With r2SCAN meta-GGA, we obtain for the (221) facet of CaPd4Al (space group Cmmm) an electron work function of 3.84 eV. With r²SCAN+rVV10, we obtain for CdBeSe2 (space group Cc) a cell volume per atom of 21.9 Å^3/atom. Calculations on Ca5Ga6V4O24 (space group I4122) with a learned potential, on a structure that the potential relaxed and DFT didn't yield an equilibrium volume V0 from ML force field relaxation only (no DFT relaxation) of 12.04 Å^3/atom, a formation energy from a machine-learning potential on its own relaxed structure without DFT relaxation of -2.655 eV/atom and a machine-learned force field energy above the hull of competing phases (MLFF-optimised geometry, not optimised by DFT) of 56 meV per atom. Calculations on NbNi2Si2 (space group I4/mmm) with r2SCAN meta-GGA yield a modulus of elasticity in shear of 92 GPa and a modulus of elasticity of 241 GPa. With r2SCAN meta-GGA, we obtain for Sr4GeTe2 (space group I-42d) a bulk modulus B0 of 32 GPa. Calculations on KLaSe2 (space group R-3m) with the study of doping limits (r²SCAN+rVV10, against HSE06's band edges) yield a Fermi-level limit for hole doping, measured upward from the top of the valence band of 0.51 eV and an n-type dopability limit below the conduction-band minimum (CBM) of -0.32 eV. Calculations on TlGa25SbAs25 (space group P1) with r²SCANh yield a density of 5.46 g cm⁻³ and an energy relative to the most stable decomposition products of 20 meV per atom. Calculations on FeNi9Ga2 (space group P-3m1) with r2SCAN meta-GGA yield a maximum local magnetic moment of 3.21 Bohr magnetons, a magnetisation μ0M of 0.65 T, an absolute spin polarisation at the Fermi level of 48 % and an energy advantage of parallel spin alignment over the best alternative arrangement of 22 meV per magnetic atom. Calculations on Ca15PoS14 (space group P63/mmc) with r2SCAN meta-GGA yield a cell volume per atom of 23.8 Å^3/atom. Calculations on Li3In3SiTe4Se4 (space group Pc) with r²SCAN+rVV10 yield a modulus of elasticity in shear of 11 GPa and a modulus of elasticity of 29 GPa. With HSE06 hybrid DFT, we obtain for Zn2(NH2)F3 (space group C2) a formation energy from the elements of -1.56 eV/atom. Calculations on La3NbO7 (space group Cmcm) with HSE06 hybrid DFT yield a magnetic moment per atom of 0.00 μB/atom. Calculations on Sr6MgTh6F30 (space group R-3) with r²SCAN+rVV10 yield a formation energy from the elements of -4.08 eV/atom. With r2SCAN meta-GGA, we obtain for TiMnAl (space group Imma) a density of 4.68 g cm⁻³, an energy relative to the most stable decomposition products of 41 meV per atom, a cohesive energy (E_coh) of 4.15 eV/atom and a Fermi-level density of states of 0.76 per eV per atom. Calculations on interstitial H in inverse spinel MgGa2O4 (space group Imma) with r²SCAN, against HSE06's band edges yield a donor ionization energy of 0.41 eV, an acceptor ionisation energy (EA − EV) of 4.14 eV, an ionisation energy of the defect's deepest level with respect to the closer band edge of 0.41 eV and an E_f(H_i⁺) at the VBM referenced to H2(g) of -1.65 eV. With an estimate of Ce³⁺'s light (PBEsol ΔSCF and a learned potential's force constants, scaled to measurement), we obtain for Ba2SnS4 (space group P21/c) an estimated Ce³⁺ 5d–4f photoluminescence (PL) energy of 2.46 eV. Calculations on CaAcAlHfO6 (space group P21) with r2SCAN meta-GGA yield a calculated Eg^dir of 5.55 eV. Calculations on Ti2V2Mo6ZnGe3C8 (space group Aem2) with r2SCAN meta-GGA yield a magnetic moment per atom of 0.00 μB/atom. With r²SCAN+rVV10, we obtain for CsAg3Se2 (space group C2/m) a formation energy from the elements of -0.53 eV/atom. Calculations on Na7Mg8Au7HfSn3Sb2O28 (space group P1) with r2SCAN meta-GGA yield a calculated E_gap of 1.12 eV. Calculations on NiPdSi (space group Pnma) with r2SCAN meta-GGA yield a calculated E_gap of 0.00 eV. With r²SCAN+rVV10, we obtain for ZrTiO4 (space group I-4m2) a magnetic moment per atom of 0.00 μB/atom. Calculations on Ba2ZnPoO6 (space group Fm-3m) with r2SCAN meta-GGA yield a modulus of elasticity in shear of 58 GPa and a modulus of elasticity of 151 GPa. With r2SCAN meta-GGA, we obtain for GaAlSb2 (space group R3m) a cell volume per atom of 29.2 Å^3/atom.